Ge2Si3 in C2/c by DFT-HSE06 → calculated band-gap energy 1.1 eV
(110)-oriented HfTi4C2N3 surface in I4mm, #107, 8.6 Å film by DFT-PBEsol → calculated band-gap energy 0.0 eV
(001)-oriented Ag2Cu surface in Fmmm, #69, 16.4 Å film by DFT-PBEsol → calculated band-gap energy 0.0 eV
SrMg2PtGa in I4mm, #107 by DFT-r2SCAN → calculated band-gap energy 0.0 eV
Pd4Te in P-421c, (110) surface, 7.6 Å film by DFT-HSE06 → calculated band-gap energy 0.0 eV
YPtPdIn, (110) film, about 12 Å thick, with Al for the outermost In by DFT-HSE06 → calculated band-gap energy 0.0 eV
CuBiSeTe in R-3m, #166, sheet, 1 layer by HSE06+D3 → calculated band-gap energy 1.0 eV
(11-20)-oriented IrCo4Ni3 surface in P3m1, #156, 3.8 Å film by BLYP → calculated band-gap energy 0.0 eV
(110)-oriented Zr3Ti2Ag surface in P4/mmm, #123, 8.7 Å film by PBEsol+DMFT → calculated band-gap energy 0.0 eV
(0001)-oriented Sr4Pt2Au surface in R-3m, #166, 8.5 Å film by DFT (LDA) → calculated band-gap energy 0.0 eV
SrTa2O6, (010) film, about 8 Å thick (on the ordered crystal's own axes), with V for the outermost Ta by DFT-HSE06 → calculated band-gap energy 4.1 eV
(10-10)-oriented La6AlTe2 surface in P-62m, #189, 22.4 Å film by HISS → calculated band-gap energy 0.0 eV
(100)-oriented Cs2RbMnO4 surface in Imm2, #44, 12.5 Å film by DFT-HSE06 → calculated band-gap energy 2.9 eV
PtPdTe4, (110) film, about 12 Å thick (on the ordered crystal's own axes), with Se for the outermost Te by HSEsol → calculated band-gap energy 0.0 eV
Hf4VN4 in I4/m, (100) surface, 6.9 Å film by DFT-HSE06 → calculated band-gap energy 0.0 eV
InAl5SbAs5 in Pmm2, #25 by DFT-HSE06 → calculated band-gap energy 1.2 eV
Sc3Pd2Zn3 in P-62m, #189 by DFT-HSE06 → calculated band-gap energy 0.0 eV
Co2Ni7 in P-31m, (11-20) surface, 6.4 Å film by DFT-r2SCAN → calculated band-gap energy 0.0 eV
(110)-oriented WCr3 surface in Fm-3m, #225, 4.1 Å film by DFT-HSE06 → calculated band-gap energy 0.0 eV
TiTaNiAu in P4mm, (110) surface, 4.5 Å film by DFT-HSE06 → calculated band-gap energy 0.0 eV
Ca2Al2O5 in Ima2 by DFT-HSE06 → calculated band-gap energy 5.3 eV
(010)-oriented ZrCoGe surface in Pnma, #62, 5.8 Å film by DFT-HSE06 → calculated band-gap energy 0.0 eV
LaScPd2Ga2, (10-10) film, about 12 Å thick, with In for the outermost Ga by HISS → calculated band-gap energy 0.0 eV
GdAg2 in I4/mmm, #139 by DFT-r2SCAN → calculated band-gap energy 0.0 eV
Zr5CN4 in Immm, (010) surface, 4.6 Å film by r²SCAN+D3(BJ)-ATM → calculated band-gap energy 0.0 eV
SbAlTe3 in P21/m, #11 by HSE12s → calculated band-gap energy 0.2 eV
(001)-oriented CrSbS3 surface in Pnma, #62, 18.8 Å film by DFT-HSE06 → calculated band-gap energy 1.8 eV [measured: bulk CrSbS3 (Pnma): band gap 0.9 eV (resistivity against temperature)]
SrPtPdO6 in P312 by DFT-HSE06 → calculated band-gap energy 0.0 eV
(001)-oriented Cs2PdH2 surface in Pnnm, #58, 8.1 Å film by DFT-HSE06 → calculated band-gap energy 2.1 eV
(010)-oriented Zr2Ta3Si4 surface in P21/c, #14, 6.8 Å film by DFT-r2SCAN → calculated band-gap energy 0.0 eV
(010)-oriented SrV2O6 surface in C2/m, #12, 7.3 Å film by DFT-HSE06 → calculated band-gap energy 4.1 eV
(110)-oriented SnPtO4 surface in I41md, #109, 4.6 Å film by HISS+SOC → calculated band-gap energy 2.9 eV